DFT results

Nb₂Mo₅ (C2/m), +3% biaxial strain in the (001) plane
functional: r²SCAN
cell parameter a: 10.41 Å
b-axis length: 3.285 Å
lattice parameter c: 6.954 Å
density ρ: 9.375 g/cm3
mean NN distance: 2.737 Å
minimum first-shell coordination distance d_min of Mo: 2.728 Å

InAl₃As₃Sb (Amm2)
functional: mBJ
hole effective mass (harmonic mean over directions): 0.256 m_e

YAgPb (P6₃/mmc)
functional: r²SCAN
mean atomic volume: 25 Å³/atom

Sc₃Y₂Ga₂N₇ (R3m), +2.4% biaxial strain in the (0001) plane, other dimensions held
functional: GGA-PBEsol
hole effective mass (harmonic mean over directions): 0.513 m_e
strain energy: 18.91 meV per atom
mean in-plane stress σ∥ (positive = tensile): 10.61 GPa

TiPt₃Li₂ (Cmmm)
functional: PET-OMAD-S (machine-learned potential)
mean atomic volume: 14 Å³/atom

Sn₃SiC₆ (R3m)
functional: TPSS
remark: doubtful: it includes the strain energy of another functional's geometry
formation energy per atom: 1.2 eV per atom

MoFeGaC (P3̄m1)
functional: GGA-PBEsol
formation energy per atom: -0.1 eV per atom

Ga₂Si₂O₇ (C2/m), -3.6% uniaxial strain along [001]
functional: GLLB-SC
remark: doubtful: the differences between the cells may be largely numerical noise or rounding
electron effective mass m*: 0.43 m_e

Sc2PSe (Pmmn), +1.5% biaxial strain in the (001) plane
functional: GGA-PBEsol
electronic density of states near the Fermi level (within about 0.2 eV): 0.347 states/eV per atom
strain energy: 5.225 meV per atom
mean in-plane stress σ∥ (positive = tensile): 2.833 GPa

Cr₃Hf₂Ta₃C₈ (P2/m), +4.5% uniaxial strain along [001]
functional: HISS
electronic density of states near the Fermi level (within about 0.4 eV): 0.154 states/eV per atom
spin polarization near EF: 34.26 %
maximum local spin moment: 2.588 Bohr magnetons

Ca₇Bi₃O₂ (I4/mmm)
functional: HSE
mean atomic volume: 25 Å³/atom

Ru₂Co₂Ag (I4mm), on the lattice of Ru2Co2Cu
functional: MGGAC
electronic density of states near the Fermi level (within about 0.2 eV): 0.843 states/eV per atom
spin polarization near EF: -18.67 %
maximum local spin moment: 1.698 Bohr magnetons

Pt₆Ga₈Si (R3̄)
functional: PBEsol+SOC
formation energy per atom: -0.6 eV per atom

Ga₄B₃As₇ (R3m)
functional: r²SCAN
theoretical band gap: 0.4 eV

CuAlF6 (P-3)
functional: GGA-PBEsol
remark: doubtful
formation energy per atom: -2.4 eV per atom

WNi₄Al (F4̄3m)
functional: HSE03
remark: doubtful; without LO-TO splitting
highest-frequency Γ mode without LO–TO splitting: 436 1/cm

TaW6Mo (P4/mmm)
functional: GGA-PBEsol
B0: 306 GPa

PdPt₅B₂ (Immm), on the lattice of PdNi5B2
functional: r²SCAN
theoretical band gap: 0.0 eV

WMo (Cmme)
functional: SCAN
theoretical band gap: 0.0 eV

UAsSe (P4/nmm)
functional: GGA-PBEsol
net magnetic moment μ: 0.7 μB per atom
experiment: saturation moment per atom 0.43 μB (4.2 K, spontaneous moment from easy-axis magnetisation)

BaZnO2 (P3121), +2% uniaxial strain along [0001], other dimensions held
functional: rigid-ion Morse (force field)
strain energy: 2.079 meV per atom
uniaxial stress (tension positive): 1.912 GPa

Zr2Ti2Fe2As3 (Ima2)
functional: GGA-PBEsol
formation energy per atom: -0.8 eV per atom

GdAu2Pb (Fm-3m)
functional: HSE
electronic density of states near the Fermi level (within about 0.2 eV): 0.327 states/eV per atom
spin polarization near EF: 1.28 %
GH: 18.32 GPa
E_Hill: 51.30 GPa
elastic stiffness c11: 91.83 GPa
elastic stiffness c12: 82.32 GPa

Mg₂RuH₆ (Fm3̄m), -2% uniaxial strain along [111]
functional: GGA-PBEsol
strain energy: 1.617 meV per atom
uniaxial stress (tension positive): -2.878 GPa